Computed values

Task: estimate the r2SCAN meta-GGA result for the nickel beryllium silicide Ni₂Be₄Si (P6₃mc).
Answer: V/N 8.8 Å³/atom

Task: estimate the r2SCAN+rVV10 result for RbLiTeI6 (P312).
Answer: V/N 43.4 Å³/atom

Q: What does r2SCAN meta-GGA give for the scandium tin boride Sc₃SnB (Pm-3m)?
A: The V/N is 20.1 Å³/atom.
As measured, it has a volume of 19.10 Å³/atom (diffraction).

Q: What does r2SCAN+rVV10 give for Cs₂ReI₅Br (I4mm)?
A: The V/N is 40.1 Å³/atom.

Q: What does r2SCAN+rVV10 give for Na2NpBr6 (P42/mnm)?
A: The V/N is 32.5 Å³/atom.

Task: estimate the r2SCAN meta-GGA result for RhTe2 (C2/m).
Answer: V/N 24.1 Å³/atom
Experiment gives RhTe2 (Pa-3) a volume of 22.27 Å³/atom (diffraction).

Q: What does r2SCAN meta-GGA give for intermetallic FeRu₄Al₃ (P4/mmm)?
A: The V/N is 13.1 Å³/atom.

Q: What does r2SCAN+U give for Tl3WF7 (R3m)?
A: The V/N is 18.6 Å³/atom.